GGA-PBEsol run on MnFePd3Ni3 (P-4m2), +1% biaxial strain in the (001) plane finished: cell volume per atom = 12.6 Å³ per atom
PET-OMAD-S (machine-learned potential) run on ZrSiC2 (P63mc, no. 186) finished: cell volume per atom = 13.2 Å³ per atom
GGA-PBE run on SnSiGe2 (R3m, no. 160), +2% (0001) biaxial strain finished: cell volume per atom = 26.7 Å³ per atom
GGA-PBE run on RbC8 (P6/mmm, no. 191), -3% (0001) biaxial strain (remark: doubtful) finished: cell volume per atom = 14.2 Å³ per atom
PET-OMAD-S (machine-learned potential) run on HfSn2GeP4 (Cm, no. 8) finished: cell volume per atom = 25.5 Å³ per atom
PET-MAD-S 1.6 (machine-learned potential) run on PbSi5C6 (P3m1, no. 156) finished: cell volume per atom = 11.6 Å³ per atom
GGA-PBE run on Ni2B (I4/mcm, no. 140) finished: cell volume per atom = 8.8 Å³ per atom; vs experimental value: volume 8.82 Å³/atom (diffraction)
GGA-PBEsol run on Nb2HfN3 (P-3m1, no. 164), P = 7.5 GPa finished: cell volume per atom = 10.5 Å³ per atom
GGA-PBE run on Fe6Ca2SrAs6 (C2/m, no. 12) finished: cell volume per atom = 17.1 Å³ per atom
PET-OMat-S (machine-learned potential) run on BaSrHfSnO6 (F-43m), -0.75% uniaxial strain along [110] finished: cell volume per atom = 14.3 Å³ per atom
GGA-PBE run on CuRu (P4/mmm, no. 123) finished: cell volume per atom = 13.1 Å³ per atom
PET-MAD-S 1.6+D3(BJ) (machine-learned potential) run on BiLiTeO6 (Imma, no. 74) finished: cell volume per atom = 15.5 Å³ per atom
GGA-PBEsol run on K2Se3 (Pnma, no. 62) finished: cell volume per atom = 29.3 Å³ per atom; vs experimental value: K2Se3 (Cmc21): volume 30.89 Å³/atom (diffraction)
GGA-PBE run on fcc Cu finished: cell volume per atom = 12.1 Å³ per atom; vs experimental value: volume 11.60 Å³/atom (diffraction)
vdW-DF run on Sn2NiPd (Pmn21, no. 31) finished: cell volume per atom = 20.0 Å³ per atom
MACE-MPA-0 (machine-learned potential) run on TiGeSi2N4O2 (P1, no. 1), under uniaxial strain of -2.4% in the [010] direction finished: cell volume per atom = 13.3 Å³ per atom
SevenNet-l3i5 (machine-learned potential) run on InAgO (P-42m) finished: cell volume per atom = 21.3 Å³ per atom
MACE-MPA-0 (machine-learned potential) run on cubic Cs3AlF6 (Fm-3m), -1% uniaxial strain along [111] finished: cell volume per atom = 20.9 Å³ per atom; vs experimental value: unstrained Cs3AlF6 (Fm-3m): volume 20.26 Å³/atom (diffraction)
GGA-PBE run on SiNbN2 (I41/amd, no. 141) finished: cell volume per atom = 10.0 Å³ per atom
GGA-PBE run on Ag3Co (Pmm2, no. 25) finished: cell volume per atom = 16.2 Å³ per atom
r2SCAN+D3(BJ) run on TaW3Se3Te5 (Pm, no. 6) finished: cell volume per atom = 24.2 Å³ per atom
GGA-PBE run on Cu2Li4GeSb (P-4m2, no. 115), +3.6% (100) biaxial strain finished: cell volume per atom = 15.4 Å³ per atom
PBE+D3(BJ) run on In3GaTeSe3 (P3m1), -2.4% biaxial strain in the (0001) plane finished: cell volume per atom = 28.4 Å³ per atom
PBE+D3(BJ) run on Sn2S3Se (P3m1, no. 156), -3.6% (0001) biaxial strain finished: cell volume per atom = 22.3 Å³ per atom